thallium tungsten oxide (Tl₆WO₁₂) (R3̄) by DFT (r2SCAN) -> volume 14 Å³ per atom
hexagonal Mg₂Ni by MACE-MPA-0 (machine-learned potential) -> volume 17 Å³ per atom; vs experimental value: volume = 17.25 Å³/atom (diffraction)
Ba₄Mg₃Li intermetallic (P4/mmm) by DFT (r2SCAN) -> volume 43 Å³ per atom
GdAgSe2 (I41md) by DFT (r2SCAN) -> volume 25 Å³ per atom
Ta4Sb2AsP (P-3m1) by hybrid DFT (HSE06) -> volume 19 Å³ per atom
Ag₂HgSiSe₂Te₂ (Cm), Cm configuration, 58% heteroatomic pairs by PET-MAD-S 1.6 (machine-learned potential) -> volume 29 Å³ per atom
Ca₂Rh₃Pt intermetallic (R3̄m) by r²SCAN-L -> volume 18 Å³ per atom
LiLa2NbO6 (P21/c), +1.2% biaxial strain in the (001) plane by hybrid DFT (HSE06) -> volume 13 Å³ per atom
SiSSe (P21/c), -1% uniaxial strain along [001] by rev-vdW-DF2 -> volume 25 Å³ per atom
Hg₂Cd₂SeTe₃ (P3m1) by MACE-MPA-0 (machine-learned potential) -> volume 35 Å³ per atom
indium bismuth selenide (In₂BiSe) (R3̄m) by MACE-MPA-0 (machine-learned potential) -> volume 28 Å³ per atom
iron nickel silicide (FeNiSi) (P6₃/mmc) by PET-OMat-S (machine-learned potential) -> volume 11 Å³ per atom